SnSi4C5 (P3m1, trigonal), at 6 GPa; HSE06@PBE; computed smallest direct gap: 3.183 eV
InGaZnO4 (R3m), -1.5% uniaxial strain along [0001], other dimensions held; DFT (LDA); computed smallest direct gap: 1.177 eV [experiment: unstrained InGaZnO4 (R-3m): band gap 3.5 eV (single crystal)]
SrNbSbS6 (P312, trigonal), ε_[0001] = +1.5%, uniaxial; r2SCAN+rVV10+SOC; computed smallest direct gap: 0.277 eV
AlB3N4 (P-43m), +3% uniaxial strain along [111]; GFN1-xTB (tight binding); computed smallest direct gap: 4.857 eV
KNbO3 (potassium metaniobate) (Amm2, orthorhombic); WC; computed smallest direct gap: 2.770 eV
Zn2SSe (Cm, monoclinic), +0.5% isotropic strain within the (100) plane; HSE06@PBE; computed smallest direct gap: 2.747 eV
CdSiO3 (C2/m), -4.5% biaxial strain in the (100) plane; HSE06@PBE; computed smallest direct gap: 3.798 eV [experiment: unstrained CdSiO3 (P21/c): band gap 5.1 eV (powder, 10 K, synchrotron UV-VUV luminescence excitation edge)]
TiSiC2 (P3m1, trigonal); r2SCANh; computed smallest direct gap: 2.241 eV
InGaAs2 (P-4m2, tetragonal), at the lattice parameters of InGaSb2; B3LYP (remark: doubtful: the run may have ended in a false, metastable or unconverged electronic or spin state); computed smallest direct gap: 0.435 eV [experiment: unstrained Ga0.5In0.5As (alloy, F-43m): band gap 0.81 eV]
Zn2STe (P3m1); GW (G0W0 from PBEsol); computed smallest direct gap: 1.111 eV
SrCd2As2 (P-3m1, trigonal); DFT (r2SCAN); computed smallest direct gap: 0.780 eV
CdSnO2 (P4mm, tetragonal), at the lattice parameters of ZnSnO2; HSE06@PBE; computed smallest direct gap: 1.538 eV
Li2GeS3 (lithium metathiogermanate) (Cc, monoclinic); hybrid DFT (HSE06); computed smallest direct gap: 3.471 eV
In2AlAs3 (Cc, monoclinic), -2% isotropic strain within the (010) plane; DFT-PBEsol; computed smallest direct gap: 0.372 eV
SiGe (P3m1); DFT-PBE; computed smallest direct gap: 0.406 eV
Mg2ZnO3 (P-3m1), +1.5% biaxial strain in the (0001) plane; GW (G0W0 from PBE); computed smallest direct gap: 4.982 eV
wurtzite CdTe (P63mc); MS2; computed smallest direct gap: 0.915 eV [experiment: CdTe (P63mc): band gap 1.47 eV (film, UV-Vis absorption)]
rock-salt BaSe (Fm-3m); HSE06@PBE; computed smallest direct gap: 3.067 eV [experiment: smallest direct gap 3.66 eV (NaCl structure, 2 K, at X)]
chalcopyrite magnesium silicon nitride; GLLB-SC; computed smallest direct gap: 6.625 eV [experiment: MgSiN2 (Pna21): smallest direct gap 6.35 eV (film, optical transmittance)]
Li2TaSbO6 (R3); GW (G0W0 from PBE); computed smallest direct gap: 5.327 eV
B1 sodium fluoride, ε_[110] = -2%, uniaxial; PBE0@PBE; computed smallest direct gap: 9.058 eV [experiment: unstrained NaF (NaCl structure, Fm-3m): band gap 11.6 eV]
Sr2TiSnO6 (Pmm2); BLYP; computed smallest direct gap: 2.692 eV
HfZrO4 (hafnium zirconate) (Pc, monoclinic), -1.5% isotropic strain within the (001) plane; DFT-PBE; computed smallest direct gap: 4.273 eV
Li2TaNbO6 (R-3, rhombohedral), +4.5% biaxial (0001) strain at constant perpendicular cell length; PBE0@PBE; computed smallest direct gap: 5.313 eV